Calculations on C₇H₁₂Cl₆N₆O₆ (space group C2) (pressurized to 2 GPa) with rVV10 yield an atomic volume of 10.8 Å³ per atom. As measured, C7H12Cl6N6O6 (C2) at ambient pressure has a volume of 12.30 Å³/atom (295 K, diffraction).
Calculations on ordered Hf₀.₅Ti₀.₅Zr₂Si₂ (space group P4/m) (ε_biax = -2% in the (001) plane) with PBEsol yield an atomic volume of 17.2 Å³ per atom.
Calculations on ordered YP₀.₂As₀.₈ (space group Immm) (ε_biax = +1.6% in the (001) plane) with r2SCAN yield an atomic volume of 24.9 Å³ per atom.
With HSE06, we obtain for Ta (space group Cccm) an atomic volume of 18.5 Å³ per atom. Measurements on Ta (P-421m) find a volume of 18.44 Å³/atom (295 K, diffraction).
Calculations on KSbSeTe (space group R3m) with PET-MAD-S 1.6 (machine-learned potential) yield an atomic volume of 32.8 Å³ per atom.
With MACE-MPA-0 (machine-learned potential), we obtain for Mg₄CdBeS₆ (space group P2/m) an atomic volume of 17.9 Å³ per atom.
With HSE06, we obtain for BaMnO₂ (space group P3₁21) an atomic volume of 17.7 Å³ per atom.
With SevenNet-0 (machine-learned potential), we obtain for BaPdS2 (space group Cmcm) (-1% biaxial strain in the (001) plane) an atomic volume of 25.7 Å³ per atom.
With r2SCAN, we obtain for TaWCo₄ (space group P3̄m1) an atomic volume of 12.0 Å³ per atom.
Calculations on Li₂CdSi (space group Fm3̄m) with LDA yield an atomic volume of 14.7 Å³ per atom.
Calculations on Ba3CrN3 (space group Cmcm) with r2SCAN yield an atomic volume of 21.0 Å³ per atom.
With PBEsol, we obtain for PbAg₂IrF₈ (space group P2/m) an atomic volume of 14.5 Å³ per atom.
Calculations on Hf₃Ga₂ (space group P4/mbm) (ε_biax = +1% in the (001) plane) with r2SCAN yield an atomic volume of 19.2 Å³ per atom.
With EAM (force field), we obtain for PtCuAl (space group Imma) (pressurized to 10 GPa) (remark: doubtful: it relaxed to a cell whose proportions differ from the given one's by over 8%) an atomic volume of 12.9 Å³ per atom.
With SevenNet-0 (machine-learned potential), we obtain for Y3ZnGa2 (space group I4/mmm) (-3% biaxial strain in the (001) plane) an atomic volume of 22.7 Å³ per atom.
Calculations on CaPdSn₄ (space group Cmcm) with r2SCAN yield an atomic volume of 25.0 Å³ per atom.
Calculations on Al (space group P6/mmm) with EAM (force field) yield an atomic volume of 17.9 Å³ per atom. As measured, Al (Fm-3m) has a volume of 16.60 Å³/atom (diffraction).
With r2SCAN, we obtain for In2Ga3As2Sb3 (space group R3m) an atomic volume of 28.8 Å³ per atom.
Calculations on Ti2V2C3 (space group R3m) (at 6 GPa) with MS0 yield an atomic volume of 10.3 Å³ per atom.
Calculations on Sc5P4S (space group I4/mmm) (at 3 GPa) with PET-OMAD-S (machine-learned potential) yield an atomic volume of 17.4 Å³ per atom.
Calculations on ScSeF (space group P6₃mc) with PBEsol yield an atomic volume of 17.2 Å³ per atom.
Calculations on Ca₂Al₂Te₅ (space group P3̄m1) (ε_biax = +0.8% in the (0001) plane) with PET-OMAD-S+D3(BJ) (machine-learned potential) yield an atomic volume of 30.7 Å³ per atom.
Calculations on GeSb₂Te₄ (space group I4̄m2) with r2SCAN yield an atomic volume of 31.8 Å³ per atom.
Calculations on Hf₂TiRu (space group P4/mmm) with TPSS yield an atomic volume of 18.1 Å³ per atom.
Calculations on C₆H₆In₂F₂O₄ (space group P1̄) (pressurized to 0.5 GPa) with r2SCAN+D3(BJ) yield an atomic volume of 10.4 Å³ per atom.
With MACE-MPA-0 (machine-learned potential), we obtain for LiAgGe₂ (space group P6̄m2) an atomic volume of 31.1 Å³ per atom.
Calculations on CdHgZn2Se4 (space group Pm) with HSE06 yield an atomic volume of 26.0 Å³ per atom.
Calculations on Sr₄WSnO₈ (space group P4/mmm) with MACE-MPA-0 (machine-learned potential) yield an atomic volume of 15.1 Å³ per atom.
With BEEF-vdW, we obtain for B13C2 (space group R-3m) an atomic volume of 7.5 Å³ per atom.
Calculations on ordered Ga₀.₈Al₀.₂Sb (space group Cm) (+0.75% strain applied along the [0001] axis) with PBEsol (remark: doubtful: it relaxed to a cell whose proportions differ from the given one's by over 8%) yield an atomic volume of 28.8 Å³ per atom.
With r2SCAN+rVV10, we obtain for As₂SeTe₂ (space group R3̄m) an atomic volume of 26.6 Å³ per atom.
Calculations on VRh (space group P4/mmm) (at 3 GPa) with HSE06 yield an atomic volume of 13.0 Å³ per atom. When VRh (P4/mmm) at ambient pressure is measured, the volume is 13.58 Å³/atom (diffraction).